First-principles data

## Hf3PdAg2 (space group P4/mmm)
PET-OMat-S (machine-learned potential) results
remark: doubtful: it relaxed to a cell whose proportions differ from the given one's by over 8%
G_VRH: 23.76 GPa
Young's modulus (Voigt–Reuss–Hill average): 67.00 GPa
elastic stiffness coefficient c11: 136.7 GPa
elastic stiffness coefficient c12: 116.8 GPa
elastic stiffness coefficient c13: 118.8 GPa
elastic stiffness coefficient c33: 135.3 GPa

## Ge3HfO8 (space group P2/m)
PET-OMAD-S (machine-learned potential) results
G_VRH: 119.2 GPa
Young's modulus (Voigt–Reuss–Hill average): 303.9 GPa
Poisson's ratio (Hill): 0.274
aggregate compressional wave velocity VP: 7.320 km s⁻¹
vt (polycrystal): 4.083 km s⁻¹
Debye temperature from elastic constants: 625.2 K

## GeBi2S2Te2 (space group R3m)
rVV10 results
G_VRH: 21.10 GPa
Young's modulus (Voigt–Reuss–Hill average): 53.00 GPa
elastic stiffness coefficient c11: 81.21 GPa
elastic stiffness coefficient c12: 24.66 GPa
elastic stiffness coefficient c13: 23.90 GPa
elastic stiffness coefficient c33: 39.17 GPa

## TlGa3Al2As6 (space group P3m1)
PBEsol results
G_VRH: 34.47 GPa
Young's modulus (Voigt–Reuss–Hill average): 87.72 GPa
elastic stiffness coefficient c11: 113.3 GPa
elastic stiffness coefficient c12: 44.31 GPa
elastic stiffness coefficient c13: 32.07 GPa
elastic stiffness coefficient c33: 135.4 GPa

## Ti4WRu3 (space group I4/mmm)
SevenNet-l3i5 (machine-learned potential) results
G_VRH: 65.37 GPa
Young's modulus (Voigt–Reuss–Hill average): 178.4 GPa
elastic stiffness coefficient c11: 308.6 GPa
elastic stiffness coefficient c12: 175.6 GPa
elastic stiffness coefficient c13: 173.4 GPa
elastic stiffness coefficient c33: 315.0 GPa

## Ca4Mg4SnGe3 (space group I4mm)
PBEsol results
G_VRH: 32.73 GPa
Young's modulus (Voigt–Reuss–Hill average): 79.49 GPa
highest Γ-point phonon frequency of the simulation cell: 301.1 1/cm
excess enthalpy over a mechanical mixture of P4/nmm CaMgSn and P4/nmm CaMgGe: 10.36 meV per atom
Poisson's ratio (Hill): 0.214
aggregate compressional wave velocity VP: 5.140 km s⁻¹

## Cd4SSeTe2 (space group P3m1)
PBEsol results
G_VRH: 14.30 GPa
Young's modulus (Voigt–Reuss–Hill average): 38.93 GPa
elastic stiffness coefficient c11: 66.81 GPa
elastic stiffness coefficient c12: 38.88 GPa
elastic stiffness coefficient c13: 33.84 GPa
elastic stiffness coefficient c33: 75.24 GPa

## YNiC2 (space group Amm2)
PET-OMAD-S (machine-learned potential) results
G_VRH: 89.17 GPa
Young's modulus (Voigt–Reuss–Hill average): 227.0 GPa
Poisson's ratio (Hill): 0.273
aggregate compressional wave velocity VP: 6.889 km s⁻¹
vt (polycrystal): 3.852 km s⁻¹
Debye temperature from elastic constants: 559.9 K
experiment: YNiC2 (Cm): Debye temperature = 620 K (polycrystal, calorimetric, relaxation calorimetry)

## Ti2MnB6 (space group R-3m)
PET-OMat-S (machine-learned potential) results
G_VRH: 198.3 GPa
Young's modulus (Voigt–Reuss–Hill average): 470.8 GPa
elastic stiffness coefficient c11: 589.2 GPa
elastic stiffness coefficient c12: 128.9 GPa
elastic stiffness coefficient c13: 115.1 GPa
elastic stiffness coefficient c33: 400.7 GPa

## Y3Pt2Ga (space group P4/mmm)
PET-OMat-S (machine-learned potential) results
G_VRH: 33.34 GPa
Young's modulus (Voigt–Reuss–Hill average): 88.82 GPa
elastic stiffness coefficient c11: 135.4 GPa
elastic stiffness coefficient c12: 68.72 GPa
elastic stiffness coefficient c13: 72.18 GPa
elastic stiffness coefficient c33: 103.2 GPa

## Na3HF2 (space group Immm)
PBEsol results
G_VRH: 26.89 GPa
Young's modulus (Voigt–Reuss–Hill average): 65.40 GPa
Poisson's ratio (Hill): 0.216
aggregate compressional wave velocity VP: 5.634 km s⁻¹
vt (polycrystal): 3.391 km s⁻¹

## magnesium hexafluorostannate (space group Fm-3m)
LDA results
G_VRH: 38.99 GPa
Young's modulus (Voigt–Reuss–Hill average): 102.3 GPa
elastic stiffness coefficient c11: 229.3 GPa
elastic stiffness coefficient c12: 21.33 GPa
elastic stiffness coefficient c44: 17.32 GPa

## WCu4 (space group I4/mmm)
MACE-MPA-0 (machine-learned potential) results
G_VRH: 56.70 GPa
Young's modulus (Voigt–Reuss–Hill average): 152.0 GPa
elastic stiffness coefficient c11: 281.7 GPa
elastic stiffness coefficient c12: 90.33 GPa
elastic stiffness coefficient c13: 128.3 GPa
elastic stiffness coefficient c33: 186.8 GPa

## Sb4Se3 (space group R-3m)
MACE-MPA-0+D3(BJ) (machine-learned potential) results
G_VRH: 17.72 GPa
Young's modulus (Voigt–Reuss–Hill average): 46.78 GPa
elastic stiffness coefficient c11: 75.19 GPa
elastic stiffness coefficient c12: 31.09 GPa
elastic stiffness coefficient c13: 33.64 GPa
elastic stiffness coefficient c33: 50.43 GPa

## Ti4MoCu3 (space group P4/mmm)
SevenNet-l3i5 (machine-learned potential) results
G_VRH: 34.03 GPa
Young's modulus (Voigt–Reuss–Hill average): 93.70 GPa
elastic stiffness coefficient c11: 157.4 GPa
elastic stiffness coefficient c12: 122.1 GPa
elastic stiffness coefficient c13: 112.7 GPa
elastic stiffness coefficient c33: 138.0 GPa

## BeZn2S3 (space group Imm2)
PET-OMAD-S (machine-learned potential) results
G_VRH: 41.64 GPa
Young's modulus (Voigt–Reuss–Hill average): 106.6 GPa
Poisson's ratio (Hill): 0.280
aggregate compressional wave velocity VP: 6.026 km s⁻¹
vt (polycrystal): 3.329 km s⁻¹
Debye temperature from elastic constants: 426.4 K